With r²SCAN, we obtain for InAlP2 (indium aluminum phosphide) (P-4m2, tetragonal) ((110) plane strained biaxially by +1.5%, remaining dimensions unchanged) a calculated minimum direct energy gap of 1.991 eV. As measured, Al0.5In0.5P (alloy, F-43m) has a smallest direct gap of 2.69 eV (film, 5 K). With DFT-LDA, we obtain for Ga2O3 (R3m) a calculated minimum direct energy gap of 1.889 eV. In the lab, Ga2O3 (β, C2/m) shows a smallest direct gap of 4.9 eV (ARPES). With HSE, we obtain for BaSr3Mg2Sb4 (barium strontium magnesium antimonide) (Cm, monoclinic) a calculated minimum direct energy gap of 1.712 eV. Calculations on MgCdO2 (magnesium cadmium oxide) (R3m, rhombohedral) with HSE yield a calculated minimum direct energy gap of 2.156 eV.